rhombohedral Bi3ScO6 (R-3) by G0W0 from r²SCAN → minimum direct gap from r²SCAN-based G₀W₀ 3.88 eV, offset of the smallest direct gap above the band gap in G0W0 starting from r2SCAN 0.16 eV
rhombohedral MgTiN2 (R-3m) by r2SCAN meta-GGA → exothermicity of the O2 uptake reaction 7.33 eV per molecule, relative mass taken up as O2 in the first step 16.0 %
orthorhombic magnesium germanium nitride (Pna21) by HSE06 hybrid DFT → net magnetic moment μ 0.0 Bohr magnetons per atom
monoclinic Rb2TeS4 (C2) by HSE06 hybrid DFT → calculated energy gap 2.3 eV
CaCrO4 (I41/amd), (310) surface, no spin by r2SCAN meta-GGA → surface formation energy 0.5 J/m2
GaRuO4 (Cmmm) by r2SCAN meta-GGA → crystal density 6.24 g cm⁻³, energy above the convex hull of competing phases 22 meV atom⁻¹, cohesive energy of the solid 4.87 eV per atom, total DOS at the Fermi energy 0.11 per eV per atom
trigonal RbAlP (P-3m1), (0001) facet by r2SCAN meta-GGA → surface formation energy 0.2 J/m2
NiNb2O6 (P42/mnm) by r2SCAN meta-GGA → ΔEf -2.5 eV per atom
cubic Sr6ZrO8 (Fm-3m) by r²SCAN+rVV10 → K0 96 GPa
rhombohedral Co4ZnSi3 (R3), (2-1-13) facet by r2SCAN meta-GGA → surface formation energy 2.1 J/m2
orthorhombic magnesium metasilicate perovskite by r2SCAN meta-GGA → r2SCAN high-frequency relative permittivity 3.18; vs experiment: MgSiO3 (Pbca): electronic permittivity = 2.69 (along b, 60 K, polarised infrared reflectance)
orthorhombic HfTa3Ga2 (Fmm2), (110) facet by r2SCAN meta-GGA → vacuum work function 4.0 eV